DFT results

| Formula | Space group | System | Theory | Remark | Result | observed |
|---|---|---|---|---|---|---|
| TiRuAl5 | P4/mmm | - | GGA-PBEsol | - | volume 15.9 Å³ per atom | - |
| ZnPtSn | F-43m | - | HSE06 | - | energy of formation -0.57 eV per atom | - |
| TaNb2Mo13 | P4/mmm | - | PET-MAD-S 1.6 (machine-learned potential) | - | energy of formation -0.06 eV per atom | - |
| ScAlN2 | C2/m | in the unit cell of GaAlN2 | r²SCAN | - | mean electron mass 0.33 electron masses | - |
| Zn3Hg3S4Te2 | P3m1 | - | LDA | doubtful: it includes the strain energy of another functional's geometry | energy of formation -0.34 eV per atom | - |
| Nb8Mn | I4/mmm | - | GFN1-xTB (tight binding) | - | lowest optical phonon at the zone centre (negative if imaginary) 61.60 cm⁻¹ | - |
| Zr2PtS6 | P-31m | - | r2SCAN+D3(BJ) | - | onset of strong absorption (10 per μm) 1.718 eV; reflectance at 589 nm 39.31 %; refractive index at 589 nm 3.747; extinction coefficient at 589 nm 1.471; refractive index at 193 nm 1.827; extinction coefficient at 193 nm 1.688 | - |
| Hf3TaSiGe | Aem2 | - | optB86b-vdW | doubtful: it includes the strain energy of another functional's geometry | energy of formation -0.65 eV per atom | - |
| BaSr2O3 | C2/m | - | HSE06 | - | energy of formation -2.67 eV per atom | - |
| UNi2Ge2 | I4/mmm | - | r²SCAN | doubtful | volume 16.1 Å³ per atom | volume = 15.96 Å³/atom (diffraction) |
| C18H14O2Se2 | P-1 | (001) biaxial strain, ε = +3% | AK13 | doubtful | mean electron mass 1.72 electron masses | - |
| Na3LiSe4 | Amm2 | - | HSE12s | - | calculated smallest direct gap 2.410 eV | - |
| K2TiBr4I2 | C2/m | - | r²SCAN | doubtful | mean electron mass 2.08 electron masses | - |
| Mn3Pt2Fe3 | R-3m | - | MACE-MPA-0 (machine-learned potential) | not the ground state; without LO-TO splitting | top optical phonon 239 cm⁻¹ | - |
| Co2Fe3Ni2 | R3m | - | SevenNet-l3i5 (machine-learned potential) | - | energy of formation -0.01 eV per atom | - |
| MgCu2SiSSe3 | Cm | (001) plane strained biaxially by +1.6%, remaining dimensions unchanged | SCAN+rVV10 | - | mean electron mass 0.17 electron masses | - |
| Ti4CdAu | Pmmn | - | GAM | - | energy of formation -0.07 eV per atom | - |
| HfW2Si2C5 | R3m | - | HSE06 | doubtful: it includes the strain energy of another functional's geometry | energy of formation 0.28 eV per atom | - |
| C24H14N2O2Te2 | P2_1/c | - | r2SCAN+D3(BJ) | - | energy of formation -0.02 eV per atom | - |
| Sr2PdAl | R3m | - | HSE06 | - | bulk modulus 23 GPa | - |
| Ta3Nb2Rh | P4/mmm | (001) biaxial strain, ε = -0.75% | GGA-PBEsol | - | calculated band gap 0.00 eV | - |
| Mg2GeS4 | P-3m1 | - | GGA-PBEsol | - | elastic constant C13 31.36 GPa; elastic constant C33 140.9 GPa; elastic constant C44 26.57 GPa; Poisson's ratio (Hill average) 0.292; longitudinal speed of sound in a polycrystal 5.546 km/s; transverse speed of sound in a polycrystal 3.006 km/s | - |
| Hf4ZrSe10 | - | ultrathin sheet, +1.5% in-plane biaxial strain | HSE06 | - | electron affinity 4.79 eV | - |
| V2CrRh9 | P4/mmm | - | GGA-PBEsol | - | volume 13.2 Å³ per atom | - |
| TiZr3S4Se4 | P3m1 | - | rVV10 | - | lowest optical phonon at the zone centre (negative if imaginary) 11.70 cm⁻¹ | - |
| In4GaAs5 | I-4 | - | r²SCAN | - | volume 27.2 Å³ per atom | - |
| La2Ge2Te7 | C2/m | - | r²SCAN | doubtful: the gap is so narrow that the bands may be crossed or inverted | calculated band gap 0.14 eV | - |
| NiNbO3 | R-3c | - | SCAN | - | density of states within about 0.2 eV of the Fermi level 0.485 states/eV per atom; spin polarisation near the Fermi level -99.64 %; largest spin moment on one atom 1.352 μB | - |
| Ba4Mg3Li | P4/mmm | - | r²SCAN | - | density of states within about 0.2 eV of the Fermi level 0.953 states/eV per atom; shear modulus (Hill average) 9.15 GPa; Young's modulus (Hill average) 22.67 GPa; elastic constant C11 20.22 GPa; elastic constant C12 13.35 GPa; elastic constant C13 10.08 GPa | - |
| xenon difluoride (XeF2) | I4/mmm | - | HSE06+D3 | - | lattice constant a 4.392 Å; lattice constant c 7.156 Å; density 4.074 g/cm³; mean distance to the nearest neighbour 1.995 Å; shortest distance from F to its first shell of neighbours 1.995 Å; longest distance from F to its first shell of neighbours 1.995 Å | a = 4.315, c = 6.99 Å (diffraction), density = 4.32 g/cm³ (tetragonal, calculated from crystal structure) |
| Rh7Ag | Fm-3m | - | LDA (VWN) | - | density of states within about 0.2 eV of the Fermi level 1.601 states/eV per atom | - |
| MnCdAl2 | I4/mmm | - | MACE-MPA-0 (machine-learned potential) | not the ground state | lowest optical phonon at the zone centre (negative if imaginary) 90.32 cm⁻¹ | - |